First-principles data

orthorhombic CdHg2S3(100) surface (space group Cmc21, no. 36), 6.2-Å-thick slab / HSE06 / computed smallest direct gap: 2.679 eV
monoclinic Ca2NbN3(110) surface (space group C2/c, no. 15), 10.8-Å-thick slab / LDA / computed smallest direct gap: 1.581 eV
monoclinic Y2Sc3GaN6 (space group C2/m, no. 12) / vdW-DF-cx / computed smallest direct gap: 0.524 eV
In2Ga2BAs5 (space group Cm), (010) surface, 5.9 Å film / HSE06 / computed smallest direct gap: 0.924 eV
B-Ta2O5(001) surface, 8.1-Å-thick slab / HSE06 / computed smallest direct gap: 4.567 eV [measured: bulk Ta2O5 (Amm2): band gap = 4.0 eV (powder, diffuse reflectance)]
monoclinic Ba2CaIn2Sb4(010) surface (space group C2/m, no. 12), 5.1-Å-thick slab / rev-vdW-DF2 (remark: doubtful: the gap is so narrow that the bands may be crossed or inverted) / computed smallest direct gap: 0.151 eV
cubic Ag3Te(311) surface (space group Pm-3m, no. 221), 7.7-Å-thick slab / r2SCAN / computed smallest direct gap: 0.472 eV
monoclinic BiIn2Sb3Te9 (space group Cm, no. 8), atomically thin sheet, 2-layer-thick film / rVV10 (remark: doubtful: the gap is so narrow that the bands may be crossed or inverted) / computed smallest direct gap: 0.239 eV
rhombohedral GeP (space group R-3m, no. 166) / HISS (remark: doubtful) / computed smallest direct gap: 1.993 eV [measured: GeP (C2/m): band gap = 0.9 eV]
tetragonal Pb2SSe(101) surface (space group P4/nmm, no. 129), 12.3-Å-thick slab / HSE03 / computed smallest direct gap: 1.179 eV [measured: bulk PbS0.5Se0.5 (alloy, Fm-3m): band gap = 0.33 eV (300 K)]
tetragonal Cd5S4Se(100) surface (space group I-4, no. 82), 13.9-Å-thick slab / HISS+SOC / computed smallest direct gap: 2.197 eV
monoclinic In2PSb(100) surface (space group C2, no. 5), 17.5-Å-thick slab / PBEsol / computed smallest direct gap: 0.558 eV
monoclinic CaBiS2Br(100) surface (space group C2/m, no. 12), 13.2-Å-thick slab / PBEsol / computed smallest direct gap: 1.288 eV
orthorhombic AgSbS2(100) surface (space group Pnma, no. 62), 15.4-Å-thick slab / HISS / computed smallest direct gap: 1.831 eV [measured: bulk AgSbS2 (miargyrite, monoclinic, Cc): band gap = 1.72 eV (powder, diffuse reflectance spectroscopy)]
monoclinic GeO2(110) surface (space group C2/m, no. 12), 11.3-Å-thick slab / SCAN+rVV10 / computed smallest direct gap: 2.192 eV [measured: bulk GeO2 (rutile, P42/mnm): optical gap = 5.35 eV (direct-allowed transition)]
trigonal GeTe (space group P3m1, no. 156), atomically thin sheet, layer number N = 1 / r2SCAN+rVV10 / computed smallest direct gap: 2.442 eV
monoclinic GeSi5(010) surface (space group P21/m, no. 11), slab thickness 7.7 Å, H-passivated / HISS / computed smallest direct gap: 2.132 eV
monoclinic GaBNP (space group C2/m, no. 12), atomically thin sheet, 2-layer-thick film / rVV10 / computed smallest direct gap: 2.015 eV
rhombohedral Te2As2Se (space group R-3m, no. 166), atomically thin sheet, 2-layer-thick film / HSE06+D3 / computed smallest direct gap: 1.136 eV
FrGaSSe (space group P-1) / HSE06 / computed smallest direct gap: 3.575 eV
rhombohedral SrGeF6 (space group R-3m, no. 166) / HSE06 / computed smallest direct gap: 8.280 eV
Al2WO6 (space group P-31m), (11-20) surface, 4.8 Å film / HSE06 / computed smallest direct gap: 4.762 eV
KNCO (space group R3m), (11-20) surface, 12.5 Å film / HSE06 / computed smallest direct gap: 5.550 eV
orthorhombic SrZnOTe (space group Cmc21, no. 36) / HISS / computed smallest direct gap: 3.186 eV / hole mass (harmonic mean over directions): 0.376 m_e